Computed values

formula  symmetry  system  functional  remark  result  expt.
Nb4C3N  P-6m2  W dopant on a Nb site (W_{Nb}) (next to 6 C), 8.33% W  DFT-r2SCAN  -  length of lattice vector a 6.035 Å; unit-cell edge length c 2.861 Å; mean dopant–neighbour distance over the 6 closest atoms 2.225 Å; lattice volume change on a per-atom basis -0.905 %  -
lanthanum oxyselenide  P-3m1  -  PBE+D3(BJ)  doubtful: it includes the strain energy of another functional's geometry  formation energy -3.11 eV per atom  -
NbSiAs  P4/nmm  -  DFT-PBEsol  -  length of lattice vector a 3.475 Å; unit-cell edge length c 7.877 Å; density ρ 6.842 g cm⁻³; avg. NN distance rNN 2.595 Å; smallest interatomic separation 2.457 Å  a = 3.491, c = 7.899 Å
CrAlB3  Cm  (010) slab, 7.3 Å film  DFT-PBE  doubtful  density of states within about 0.2 eV of the Fermi energy 0.426 states/eV per atom  -
tin(IV) selenide  -  Zr dopant on a Sn site (Zr_{Sn}) in a sheet, 1 in 12  DFT-PBEsol  -  electron affinity (EA) 5.49 eV  -
TiSTe  P3m1  -  DFT-r2SCAN  doubtful  density of states within about 0.2 eV of the Fermi energy 0.319 states/eV per atom  -
Hf3CN2  I4/mmm  -  DFT-r2SCAN  -  length of lattice vector a 3.221 Å; unit-cell edge length c 13.76 Å  -
HfSeTe  P3m1  -  PBE+D3(BJ)  -  length of lattice vector a 3.792 Å; unit-cell edge length c 6.362 Å; density ρ 8.070 g cm⁻³; avg. NN distance rNN 2.735 Å; mean interlayer spacing ⟨d⟩ 6.362 Å  -
PdNiSi2  Pmc2_1  neutral O interstitial (O_{i}), 32-atom cell, from the pure elements  DFT (LDA)  doubtful: it includes the strain energy of another functional's geometry  formation enthalpy -1.09 eV  -
TiIrO4  P-42_1m  In dopant on a Ti site (In_{Ti}), 1 in 4  MS2  doubtful: it includes the strain energy of another functional's geometry  substitution energy 5.20 eV  -
ScGaN2  P3m1  (11-20) surface, 10.1 Å film  DFT-r2SCAN  -  IP 4.50 eV  -
YSc2In3N6  C2/m  -  SevenNet-l3i5+D3(BJ) (machine-learned potential)  -  compression modulus 180 GPa  -